Calculated properties

1. GaAl2N3 in P3m1, no. 156, (0001) biaxial strain, ε = +3%: CHGNet 0.3.0 (machine-learned potential) volume per atom 11.4 Å3/atom
2. BaH2 in Pnma: r2SCAN volume per atom 18.4 Å3/atom; vs experimental value: volume = 18.54 Å³/atom (diffraction)
3. PtNiSi2 in Pmc21, no. 26, (100) biaxial strain, ε = -2.4%: PET-OMat-S (machine-learned potential) volume per atom 13.5 Å3/atom
4. Fe5Co3B4 in Cm, no. 8, (010) biaxial strain, ε = -2.4%: MACE-MPA-0 (machine-learned potential) volume per atom 8.6 Å3/atom